formula  space group  case  functional  remark  result  measured
LaYHgZn  F-43m  -  AM05  -  volume 24.6 Å³/atom  -
AgLiIn2Se4  No. 82  -  DFT (r2SCAN)  -  hole mass (harmonic mean over directions) 0.452 m_e  -
K2CdPbO4  No. 121  -  DFT (LDA)  -  calculated band gap 0.82 eV  -
AlBN2  No. 115  10 GPa  DFT (r2SCAN)  -  lowest optical phonon at the zone centre (negative if imaginary) 448.2 cm⁻¹; mean lattice thermal conductivity at 300 K 149.3 W/(m K); lattice thermal conductivity across the c axis at 300 K 159.8 W/(m K); lattice thermal conductivity along the c axis at 300 K 128.2 W/(m K); mean lattice thermal conductivity at 300 K with a single isotope of each element 153.6 W/(m K)  -
H4SnNCl3  R3  at 4.5 GPa  rVV10  -  lowest optical phonon at the zone centre (negative if imaginary) 49.92 cm⁻¹  -
Ta5Pt  No. 12  -  PET-MAD-S 1.6 (machine-learned potential)  -  lowest optical phonon at the zone centre (negative if imaginary) 87.88 cm⁻¹  -
V2InN  P63/mmc  -  rev-vdW-DF2  -  density of states within about 0.2 eV of the Fermi level 0.805 states/eV per atom  -
CaIn2GaAl  No. 119  -  r2SCAN+SOC  -  calculated band gap 0.00 eV  -
ordered AlAs0.4Sb0.6  No. 119  +1% biaxial strain parallel to (001)  PBEsol+D3  -  calculated band gap 0.78 eV  -
Hf3SnO8  No. 121  -  r2SCAN+D3(BJ)-ATM  -  static permittivity 90.4  Hf3SnO8 (alloy, Pbcn): static permittivity 13 (dielectric measurement)
TaVMn4Ga2  No. 139  -  DFT-PBEsol  doubtful  volume 12.5 Å³/atom  -
GaAl3InBAs6  No. 8  -  r2SCAN+D3(BJ)  -  hole mass (harmonic mean over directions) 0.256 m_e; energy of mixing from GaAl4BAs6 and GaIn4BAs6 in the Cm structure 19.11 meV/atom  -